{"compound": "trigonal Ge₃S₂Se₂Te₂", "space_group": "P3m1, #156", "method": "rVV10", "DOS near E_F (about ±0.2 eV) [states/eV per atom]": 0.515}
{"compound": "hexagonal lanthanum gallate", "space_group": "P6₃/mmc, #194", "method": "r2SCAN", "static dielectric constant ε_0": 65.4, "measured": "LaGaO3 (perovskite, Pnma): static permittivity = 25 (298 K)"}
{"compound": "4H-tin(IV) sulfide", "space_group": "P6₃mc, #186", "system": "under 2 GPa pressure", "method": "DD-RSH-CAM", "calculated energy gap [eV]": 2.11, "measured": "SnS2 (4-layer polytype, P63mc) at ambient pressure: band gap = 2.22 eV (optical absorption)"}
{"compound": "CaZn4O5", "space_group": "C2/m", "method": "rigid-ion Morse (force field)", "lowest zone-center optical phonon frequency (negative if imaginary) [cm^-1]": 124.0}
{"compound": "tetragonal Ag₂MgSiS₄", "space_group": "I-42m, #121", "method": "HSE06", "Θ_D (elastic) [K]": 274.7}
{"compound": "monoclinic arsenic dioxide", "space_group": "P2₁, #4", "method": "r2SCAN+D3(BJ)", "d_avg (O site to first-shell neighbours) [Å]": 1.695}
{"compound": "monoclinic Zn₂Cd₃STe₄", "space_group": "Cm, #8", "system": "-1.2% equibiaxial strain in (010)", "method": "HISS", "calculated energy gap [eV]": 2.12}
{"compound": "In3AlP3As", "space_group": "R3m", "method": "r2SCAN", "lowest zone-center optical phonon frequency (negative if imaginary) [cm^-1]": 64.76, "mean clamped-ion dielectric constant": 9.377, "direction-averaged lattice contribution to the thermal conductivity at 300 K [W m-1 K-1]": 25.47, "κ_L perpendicular to c at 300 K [W m-1 K-1]": 24.03, "κ_ph ∥ c at 300 K [W m-1 K-1]": 28.35, "mean κ_lat of the monoisotopic crystal at T = 300 K [W m-1 K-1]": 25.57}
{"compound": "tetragonal gallium vanadate", "space_group": "I-4, #82", "method": "LDA", "formation energy [eV per atom]": -2.36}
{"compound": "orthorhombic HRhO₂", "space_group": "Pmn2₁, #31", "method": "r2SCAN+D3(BJ)", "atomic volume [Å³ per atom]": 9.3}
{"compound": "orthorhombic AuPtCoMn", "space_group": "Pmmm, #47", "method": "PET-OMat-S (machine-learned potential)", "remark": "not the ground state", "incompressibility [GPa]": 148}
{"compound": "orthorhombic ZnHg₂SSe₂", "space_group": "Imm2, #44", "method": "r2SCAN", "ρ_calc [g/cc]": 7.042, "⟨d_NN⟩ [Å]": 2.468, "unit-cell parameter a [Å]": 4.133, "unit-cell edge length b [Å]": 12.60, "length of lattice vector c [Å]": 5.950, "average distance from the Hg site to its 4 nearest neighbors [Å]": 2.639}
{"compound": "tetragonal AuCs₅SOSe", "space_group": "P4mm, #99", "method": "r2SCAN", "remark": "doubtful", "direction-averaged hole mass m_h (harmonic mean) [m₀]": 2.244}
{"compound": "cubic NiFe₇", "space_group": "Im-3m, #229", "method": "r2SCAN", "unit-cell parameter a [Å]": 5.701, "ρ_calc [g/cc]": 8.059, "⟨d_NN⟩ [Å]": 2.469}
{"compound": "tetragonal NbHfY₂Si₂", "space_group": "P-4m2, #115", "system": "keeping the Y₂TaNbSi₂ lattice", "method": "optB88-vdW", "DOS near E_F (about ±0.2 eV) [states/eV per atom]": 0.986}
{"compound": "tetragonal ordered Ga₀.₇₅Al₀.₂₅P", "space_group": "P-4m2, #115", "system": "-0.75% equibiaxial strain in (001)", "method": "BEEF-vdW", "calculated energy gap [eV]": 1.70}
{"compound": "monoclinic Zn₃Mg₃GeSe₈", "space_group": "C2/m, #12", "method": "AM05", "remark": "doubtful: it includes the strain energy of another functional's geometry", "formation energy [eV per atom]": -0.66}
{"compound": "rhombohedral ZnRh₃Y₂", "space_group": "R-3m, #166", "method": "PET-MAD-S 1.6 (machine-learned potential)", "arithmetic mean of the Voigt and Reuss shear moduli [GPa]": 54.37, "E_VRH [GPa]": 143.5, "elastic stiffness c11 [GPa]": 220.9, "elastic stiffness c12 [GPa]": 79.91, "elastic stiffness c13 [GPa]": 93.39, "elastic stiffness c33 [GPa]": 221.7}
{"compound": "monoclinic SnLi₂GeS₄", "space_group": "Cm, #8", "method": "WC", "remark": "doubtful: it includes the strain energy of another functional's geometry", "formation energy [eV per atom]": -0.80}
{"compound": "monoclinic SnAg₅", "space_group": "C2, #5", "system": "-2% equibiaxial strain in (100)", "method": "vdW-DF3-opt2", "calculated energy gap [eV]": 0.00}
{"compound": "gamma′-GaSe", "space_group": "R-3m", "system": "-3% biaxial strain in the (0001) plane", "method": "SOGGA", "calculated energy gap [eV]": 1.43, "measured": "unstrained GaSe (phase not stated): band gap = 2.0 eV"}
{"compound": "trigonal Nb₂Ta₃MoC₃", "space_group": "P3m1, #156", "method": "PET-OMat-S (machine-learned potential)", "atomic volume [Å³ per atom]": 13.8}
{"compound": "Cd2Hg2ZnS5", "space_group": "I-4m2", "method": "HSE06", "unit-cell parameter a [Å]": 4.093, "length of lattice vector c [Å]": 29.21, "ρ_calc [g/cc]": 5.781, "⟨d_NN⟩ [Å]": 2.497, "shortest S–X distance (X in the first shell) [Å]": 2.388, "maximum distance from S to its first-shell neighbors [Å]": 2.556}
{"compound": "tetragonal Cu₂BeSiTe₄", "space_group": "I-42m, #121", "method": "r2SCAN+rVV10", "calculated smallest direct gap [eV]": 0.538}